Simulation summary

formula	symmetry	method	result	observed
C10H6Cl6HgN2	P-4b2	r2SCAN+rVV10	electrons per atom (filled shells, Hg 5d) 10; band centre from the valence band top (filled shells, Hg 5d) -4.91 eV; electrons per atom (filled shells, C 2p) 2.7; band centre from the valence band top (filled shells, C 2p) -5.36 eV; electrons per atom (filled shells, N 2p) 3.5; band centre from the valence band top (filled shells, N 2p) -4.49 eV	-
C21H14F2OS	P21	r2SCAN+rVV10	electrons per atom (filled shells, S 3p) 3.9; band centre from the valence band top (filled shells, S 3p) -2.70 eV; electrons per atom (filled shells, F 2p) 5.2; band centre from the valence band top (filled shells, F 2p) -6.51 eV	-
Y2Ni2Pt5Ga	P4/mbm	DFT-r2SCAN	states at the Fermi level per eV per atom of its element (Y 4d) 0.32; states at the Fermi level per eV per atom of its element (Ni 3d) 0.88; states at the Fermi level per eV per atom of its element (Pt 5d) 0.42; states at the Fermi level per eV per atom of its element (Ga 4s) 0.051; states at the Fermi level per eV per atom of its element (Ga 4p) 0.57	-
PbInCrCl6	P312	r2SCAN+U+rVV10	energy of formation -1.24 eV/atom	-
Ba3Pd2As4	C2/m	r2SCAN+rVV10	unscreened plasma energy of free electrons 2.41 eV; least unscreened plasma energy over polarisations 1.24 eV; lowest plasmon 11.90 eV; sunlight absorbed by an opaque piece 60 %; daylight through a 10 nm film 34 %; width of hyperbolic range 0.09 eV	-
CsMg4Pb2	R-3m	DFT-r2SCAN	absorption of a small sphere in water (400 to 700 nm) 12 μm²/μm³; absorption of a small sphere in water (700 to 1350 nm) 3.2 μm²/μm³	-
Ba4AlAs4	P42/nmc	r2SCAN+rVV10	interband ε2 (0.5 eV) 12; interband ε2 (0.75 eV) 3.1; interband ε2 (1 eV) 3.0; interband ε2 (1.25 eV) 2.3; interband ε2 (1.5 eV) 2.7; interband ε2 (2 eV) 4.3	-
Ca2SiO4	P21/m	DFT-r2SCAN	bulk modulus 108 GPa	Ca2SiO4 (P21/c): bulk modulus 103 GPa (powder)